compound & space group & system & functional & remark & result & experiment \\
\hline
trigonal rhodium aluminide & P3m1, no. 156 & - & PW91 & - & density of states N(E) averaged over approximately E$_{F}$ ± 0.2 eV 0.690 states/eV per atom; average band velocity magnitude at E$_{F}$ 4.763 10⁵ m/s & - \\
tetragonal Zn$_{3}$Ni & P4/mmm, no. 123 & - & WC & - & density of states N(E) averaged over approximately E$_{F}$ ± 0.2 eV 0.363 states/eV per atom; average band velocity magnitude at E$_{F}$ 6.627 10⁵ m/s & - \\
HfVCSi & P4/mmm & on the lattice of HfZrCSi & DFT-LDA & - & density of states N(E) averaged over approximately E$_{F}$ ± 0.2 eV 0.791 states/eV per atom; average band velocity magnitude at E$_{F}$ 2.659 10⁵ m/s; largest single-site spin moment (m$_{max}$) 0.000 Bohr magnetons & - \\
tetragonal GaInP$_{2}$ & P4/mmm, no. 123 & - & DFT (PBEsol) & - & density of states N(E) averaged over approximately E$_{F}$ ± 0.2 eV 0.545 states/eV per atom & - \\
gamma titanium monoaluminide & - & - & DFT (PBEsol) & - & density of states N(E) averaged over approximately E$_{F}$ ± 0.2 eV 0.898 states/eV per atom; average band velocity magnitude at E$_{F}$ 3.723 10⁵ m/s; polarization-averaged intraband plasma energy 4.926 eV; intraband plasma frequency ω$_{p}$ (E ∥ ab) 5.097 eV; intraband plasma frequency ω$_{p}$ (E ∥ c) 4.566 eV; orientation-averaged ρλ product 8.636 10⁻¹⁶ Ω m² & - \\
TiP-type zirconium monoarsenide & - & P = 4 GPa & DFT (PBEsol) & - & density of states N(E) averaged over approximately E$_{F}$ ± 0.2 eV 0.286 states/eV per atom & - \\
tetragonal diplatinum silicide & - & - & DFT (PBE) & - & density of states N(E) averaged over approximately E$_{F}$ ± 0.2 eV 0.248 states/eV per atom; average band velocity magnitude at E$_{F}$ 10.52 10⁵ m/s & - \\
hexagonal MoTiSiC & P6$_{3}$mc, no. 186 & - & DFT-LDA & - & density of states N(E) averaged over approximately E$_{F}$ ± 0.2 eV 0.385 states/eV per atom & - \\
gamma-molybdenum monocarbide & P-6m2, no. 187 & P = 20 GPa & DFT (PBEsol) & - & density of states N(E) averaged over approximately E$_{F}$ ± 0.2 eV 0.199 states/eV per atom; average band velocity magnitude at E$_{F}$ 6.018 10⁵ m/s; polarization-averaged intraband plasma energy 4.499 eV; intraband plasma frequency ω$_{p}$ (E ∥ ab) 4.656 eV; intraband plasma frequency ω$_{p}$ (E ∥ c) 4.168 eV; orientation-averaged ρλ product 15.58 10⁻¹⁶ Ω m² & - \\
cubic trivanadium silicide & - & - & DFT (PBE) & - & density of states N(E) averaged over approximately E$_{F}$ ± 0.2 eV 1.473 states/eV per atom & - \\
NaCl-type indium(II) telluride & - & (111)-plane biaxial strain: -3% & r2SCAN meta-GGA & - & density of states N(E) averaged over approximately E$_{F}$ ± 0.2 eV 0.445 states/eV per atom; average band velocity magnitude at E$_{F}$ 9.953 10⁵ m/s; direction-averaged in-plane stress σ$_{ip}$ (positive for tension) -2.244 GPa & - \\
L12 Ni$_{3}$Ge & - & +2.4% uniaxial deformation along [111] & DFT (PBE) & doubtful & density of states N(E) averaged over approximately E$_{F}$ ± 0.2 eV 0.505 states/eV per atom & - \\
A15 Nb3Sn & Pm-3n & +1.5% biaxial strain in the (001) plane, other dimensions held & DFT (PBEsol) & - & density of states N(E) averaged over approximately E$_{F}$ ± 0.2 eV 1.375 states/eV per atom; direction-averaged in-plane stress σ$_{ip}$ (positive for tension) 5.022 GPa & - \\
Heusler HfPd2Al & Fm-3m & - & WC & - & density of states N(E) averaged over approximately E$_{F}$ ± 0.2 eV 0.583 states/eV per atom; average band velocity magnitude at E$_{F}$ 4.683 10⁵ m/s & - \\
cubic AlAu$_{2}$Li & Fm-3m, no. 225 & - & DFT-LDA & - & density of states N(E) averaged over approximately E$_{F}$ ± 0.2 eV 0.243 states/eV per atom; average band velocity magnitude at E$_{F}$ 13.03 10⁵ m/s; VRH shear modulus G 40.02 GPa; Young's modulus E in the Hill approximation 108.4 GPa; elastic stiffness c11 147.5 GPa; elastic stiffness c12 112.5 GPa & - \\
orthorhombic CuIrMo$_{2}$ & Pmm2, no. 25 & - & DFT (PBE) & - & density of states N(E) averaged over approximately E$_{F}$ ± 0.2 eV 0.712 states/eV per atom; average band velocity magnitude at E$_{F}$ 3.848 10⁵ m/s & - \\
tetragonal Sb$_{2}$GaP$_{2}$As & I-4m2, no. 119 & - & DFT-LDA & - & density of states N(E) averaged over approximately E$_{F}$ ± 0.2 eV 0.244 states/eV per atom & - \\
rock-salt HfC & Fm-3m & +3% uniaxial strain along [001] & DFT (PBEsol) & - & density of states N(E) averaged over approximately E$_{F}$ ± 0.2 eV 0.146 states/eV per atom; polarization-averaged intraband plasma energy 3.584 eV; intraband plasma frequency ω$_{p}$ (E ∥ ab) 3.573 eV; intraband plasma frequency ω$_{p}$ (E ∥ c) 3.606 eV; orientation-averaged ρλ product 26.93 10⁻¹⁶ Ω m²; ρλ figure of merit for basal-plane transport 27.78 10⁻¹⁶ Ω m² & - \\
cubic NiSc & Pm-3m, no. 221 & P = 8 GPa & r²SCAN+rVV10 & - & density of states N(E) averaged over approximately E$_{F}$ ± 0.2 eV 0.583 states/eV per atom; average band velocity magnitude at E$_{F}$ 6.733 10⁵ m/s & - \\
rock-salt scandium monoarsenide & Fm-3m, no. 225 & - & WC & - & density of states N(E) averaged over approximately E$_{F}$ ± 0.2 eV 0.137 states/eV per atom; polarization-averaged intraband plasma energy 3.110 eV; orientation-averaged ρλ product 37.76 10⁻¹⁶ Ω m² & - \\
rhombohedral SnCuAg & R3m, no. 160 & - & r2SCAN meta-GGA & - & density of states N(E) averaged over approximately E$_{F}$ ± 0.2 eV 0.317 states/eV per atom; average band velocity magnitude at E$_{F}$ 9.785 10⁵ m/s & - \\
hexagonal close-packed rhenium & - & - & DFT (PBE) & doubtful & density of states N(E) averaged over approximately E$_{F}$ ± 0.2 eV 0.860 states/eV per atom & - \\
rhombohedral Ga$_{2}$Zn$_{3}$ & R-3m, no. 166 & keeping the Li$_{3}$Ga$_{2}$ lattice & optB86b-vdW & - & density of states N(E) averaged over approximately E$_{F}$ ± 0.2 eV 0.305 states/eV per atom & - \\
trigonal SnCuAuPd$_{2}$ & P3m1, no. 156 & - & r2SCAN meta-GGA & - & density of states N(E) averaged over approximately E$_{F}$ ± 0.2 eV 0.418 states/eV per atom; polarization-averaged intraband plasma energy 6.300 eV; intraband plasma frequency ω$_{p}$ (E ∥ ab) 6.668 eV; intraband plasma frequency ω$_{p}$ (E ∥ c) 5.489 eV; orientation-averaged ρλ product 10.37 10⁻¹⁶ Ω m²; ρλ figure of merit for basal-plane transport 9.736 10⁻¹⁶ Ω m² & - \\
ZrWAlC & P-6m2 & - & revPBE & - & density of states N(E) averaged over approximately E$_{F}$ ± 0.2 eV 0.563 states/eV per atom & - \\
rock-salt ZrN & Fm-3m & at 8 GPa & DFT (PBEsol) & - & density of states N(E) averaged over approximately E$_{F}$ ± 0.2 eV 0.315 states/eV per atom; average band velocity magnitude at E$_{F}$ 10.63 10⁵ m/s; polarization-averaged intraband plasma energy 9.112 eV; orientation-averaged ρλ product 6.455 10⁻¹⁶ Ω m² & ZrN (Fm-3m): plasma energy = 7.35 eV (film, 295 K, Drude-Lorentz fit to published optical spectra) \\
NbMo3N4 & P-6m2 & - & RPBE & - & density of states N(E) averaged over approximately E$_{F}$ ± 0.2 eV 0.349 states/eV per atom & - \\
cubic dicobalt phosphide & Fm-3m, no. 225 & keeping the Ir$_{2}$P lattice & DFT (PBEsol) & doubtful & density of states N(E) averaged over approximately E$_{F}$ ± 0.2 eV 0.816 states/eV per atom & - \\
fcc metallic silver & - & (001)-plane biaxial strain: -3% & PW91 & - & density of states N(E) averaged over approximately E$_{F}$ ± 0.2 eV 0.259 states/eV per atom; average band velocity magnitude at E$_{F}$ 14.31 10⁵ m/s; polarization-averaged intraband plasma energy 9.331 eV; intraband plasma frequency ω$_{p}$ (E ∥ ab) 9.323 eV; intraband plasma frequency ω$_{p}$ (E ∥ c) 9.348 eV; orientation-averaged ρλ product 8.262 10⁻¹⁶ Ω m² & unstrained Ag (Fm-3m): plasma energy = 9.01 eV (Drude fit by eye to infrared optical constants), plasma energy = 9.2 eV (Drude plasma energy), plasma energy = 9 eV \\
TaW3 & Cmmm & - & DFT (PBEsol) & - & density of states N(E) averaged over approximately E$_{F}$ ± 0.2 eV 0.374 states/eV per atom; average band velocity magnitude at E$_{F}$ 7.498 10⁵ m/s; VRH shear modulus G 131.5 GPa; Young's modulus E in the Hill approximation 343.0 GPa; polarization-averaged intraband plasma energy 6.720 eV; orientation-averaged ρλ product 10.07 10⁻¹⁶ Ω m² & - \\
rock-salt YAs & Fm-3m & - & DFT (PBE) & - & density of states N(E) averaged over approximately E$_{F}$ ± 0.2 eV 0.113 states/eV per atom; polarization-averaged intraband plasma energy 2.466 eV; orientation-averaged ρλ product 58.39 10⁻¹⁶ Ω m² & - \\
trigonal Al$_{2}$Ni & P-3m1, no. 164 & - & r2SCAN meta-GGA & - & density of states N(E) averaged over approximately E$_{F}$ ± 0.2 eV 0.375 states/eV per atom; average band velocity magnitude at E$_{F}$ 6.242 10⁵ m/s & - \\